{"compound": "intermetallic Li6In5Al", "space_group": "P3m1", "method": "LDA", "electronic density of states near the Fermi level (within about 0.4 eV) [states/eV per atom]": 0.188}
{"compound": "intermetallic Au3CuSn4", "space_group": "Pmma", "method": "PBEsol", "volume [Å³/atom]": 21.5}
{"compound": "CCTO (CaCu3Ti4O12)", "space_group": "Im-3", "system": "-0.75% biaxial strain in the (001) plane", "method": "SevenNet-0 (machine-learned potential)", "total energy per atom referenced to zero strain [meV atom⁻¹]": 1.367, "mean in-plane stress σ_∥ (positive = tensile) [GPa]": -2.846}
{"compound": "Sr3Ga3Si2TaO14", "space_group": "P321", "method": "SevenNet-l3i5+D3(BJ) (machine-learned potential)", "ΔH_f [eV atom⁻¹]": -2.74}
{"compound": "Sn3SiC4", "space_group": "P-43m", "method": "TPSS", "volume [Å³/atom]": 14.7}
{"compound": "Cs2LiVO4 (cesium lithium vanadium oxide)", "space_group": "Cmc21", "system": "+2% biaxial strain in the (001) plane", "method": "PBE+U", "remark": "doubtful", "effective mass of electrons [m_e]": 4.15}
{"compound": "HgPbSSe", "space_group": "P3m1", "method": "PBE", "calculated density [g/cc]": 6.425, "average distance from each atom to its closest neighbor [Å]": 2.733, "a [Å]": 4.444, "c lattice constant [Å]": 23.52, "Hg-site bond length averaged over the 4 nearest neighbours [Å]": 2.703}
{"compound": "MgCO3", "space_group": "R-3c", "system": "on the lattice of MgSiO3", "method": "PBEsol", "average distance from each atom to its closest neighbor [Å]": 1.444, "C-site bond length averaged over the 6 nearest neighbours [Å]": 2.015}
{"compound": "CaHgAs (calcium mercury arsenide)", "space_group": "P63/mmc", "method": "PBE", "volume [Å³/atom]": 25.0}
{"compound": "titanium monoaluminide (TiAl)", "space_group": "P-6m2", "system": "+1% biaxial strain in the (0001) plane", "method": "MEAM (force field)", "frequency of the lowest Γ-point optical mode (negative values denote imaginary frequencies) [1/cm]": 235.3}
{"compound": "TiWC2 (titanium tungsten carbide)", "space_group": "P4/mmm", "method": "revPBE", "stiffness matrix element C13 [GPa]": 114.2, "stiffness matrix element C33 [GPa]": 728.8, "stiffness matrix element C44 [GPa]": 185.6, "VRH Poisson's ratio": 0.217, "polycrystalline P-wave velocity [km s⁻¹]": 7.631, "transverse wave speed c_T in a polycrystalline solid [km s⁻¹]": 4.588}
{"compound": "AgAlSSe", "space_group": "R3m", "method": "r2SCAN+D3(BJ)", "frequency of the lowest Γ-point optical mode (negative values denote imaginary frequencies) [1/cm]": 42.21}
{"compound": "intermetallic IrAl", "space_group": "Pm-3m", "system": "on the lattice of FeAl", "method": "vdW-DF-cx", "remark": "without LO-TO splitting", "highest phonon wavenumber at q = 0 (without LO–TO splitting) [1/cm]": 396}
{"compound": "V6AsN2", "space_group": "P312", "system": "on the lattice of V6PN2", "method": "r2SCAN", "electronic density of states near the Fermi level (within about 0.2 eV) [states/eV per atom]": 0.651}
{"compound": "Zr2NbGe6 (zirconium niobium germanide)", "space_group": "C222", "method": "LDA", "volume [Å³/atom]": 16.8}
{"compound": "ScInN2 (scandium indium nitride)", "space_group": "P4/mmm", "method": "PBEsol", "stiffness matrix element C33 [GPa]": 310.7, "stiffness matrix element C44 [GPa]": 129.1, "VRH Poisson's ratio": 0.242, "polycrystalline P-wave velocity [km s⁻¹]": 7.377, "transverse wave speed c_T in a polycrystalline solid [km s⁻¹]": 4.301, "θ_D^el [K]": 621.5}
{"compound": "SiGe3", "space_group": "P3m1", "system": "-1.5% biaxial strain in the (0001) plane", "method": "MACE-MPA-0 (machine-learned potential)", "total energy per atom referenced to zero strain [meV atom⁻¹]": 5.695, "mean in-plane stress σ_∥ (positive = tensile) [GPa]": -2.760}
{"compound": "lead(II) hydride (PbH2)", "space_group": "P42/mnm", "system": "at 16 GPa", "method": "PET-MAD-S 1.6 (machine-learned potential)", "remark": "doubtful: it relaxed to a cell whose proportions differ from the given one's by over 8%; without LO-TO splitting", "highest phonon wavenumber at q = 0 (without LO–TO splitting) [1/cm]": 1459}
{"compound": "GaB5N3Sb3", "space_group": "P3m1", "system": "at 4.5 GPa", "method": "rev-vdW-DF2", "volume [Å³/atom]": 11.9}
{"compound": "yttrium orthoniobate (YNbO4)", "space_group": "Cmmm", "system": "at 5 GPa", "expt.": "YNbO4 (C2/c) at ambient pressure: volume = 12.36 Å³/atom (diffraction)", "method": "PET-OMAD-S (machine-learned potential)", "volume [Å³/atom]": 12.7}
{"compound": "Li2TaNbO6 (lithium tantalum niobium oxide)", "space_group": "R3", "system": "-2.25% biaxial strain in the (11-20) plane, other dimensions held", "method": "HSE06@PBE", "calculated minimum vertical band gap [eV]": 5.641}
{"compound": "ScSi2TaO8", "space_group": "I-4", "method": "PBE", "calculated minimum vertical band gap [eV]": 3.578}
{"compound": "hcp Ni", "space_group": "P63/mmc", "expt.": "Ni (fcc, Fm-3m): bulk modulus = 180 GPa", "method": "PBE", "bulk elastic modulus [GPa]": 195}
{"compound": "NbNiSi (niobium nickel silicide)", "space_group": "F-43m", "system": "at 3 GPa", "method": "LDA", "a [Å]": 5.541, "calculated density [g/cc]": 7.015, "average distance from each atom to its closest neighbor [Å]": 2.399, "shortest Nb–neighbor distance in the first coordination shell [Å]": 2.399, "longest Nb bond length in the first coordination shell [Å]": 2.399, "volume change [%]": -1.438}
{"compound": "BiSb3SeTe5", "system": "sheet", "method": "PBEsol", "remark": "without LO-TO splitting", "highest phonon wavenumber at q = 0 (without LO–TO splitting) [1/cm]": 177}
{"compound": "GeBiSbSe4", "space_group": "I-4m2", "system": "at 2 GPa", "method": "PBEsol", "volume change [%]": -3.237}
{"compound": "Sn2K2CS", "space_group": "P3m1", "method": "PBE", "a [Å]": 3.743, "c lattice constant [Å]": 12.70, "calculated density [g/cc]": 3.877, "average distance from each atom to its closest neighbor [Å]": 2.689}
{"compound": "cubic lead titanium oxide", "system": "started as Pmmm", "expt.": "PbTiO3 (P4mm): volume = 12.68 Å³/atom (298 K, diffraction)", "method": "PBEsol", "volume [Å³/atom]": 12.2}
{"compound": "SrSc2SnO6 (strontium scandium tin oxide)", "space_group": "R32", "method": "PBEsol", "effective mass of electrons [m_e]": 0.40}
{"compound": "intermetallic AuAg4", "space_group": "Ccce", "method": "MACE-MPA-0 (machine-learned potential)", "frequency of the lowest Γ-point optical mode (negative values denote imaginary frequencies) [1/cm]": -34.43}
{"compound": "gadolinium scandium oxide (GdScO3)", "space_group": "Pnma", "system": "+1% biaxial strain in the (001) plane", "method": "PBE", "largest atomic spin magnetic moment [Bohr magnetons]": 6.777, "total energy per atom referenced to zero strain [meV atom⁻¹]": 2.016, "mean in-plane stress σ_∥ (positive = tensile) [GPa]": 2.746}
{"compound": "MnFeCo6", "space_group": "P4/mmm", "system": "+0.8% biaxial strain in the (110) plane", "method": "SevenNet-0 (machine-learned potential)", "total energy per atom referenced to zero strain [meV atom⁻¹]": 1.189, "mean in-plane stress σ_∥ (positive = tensile) [GPa]": 2.180}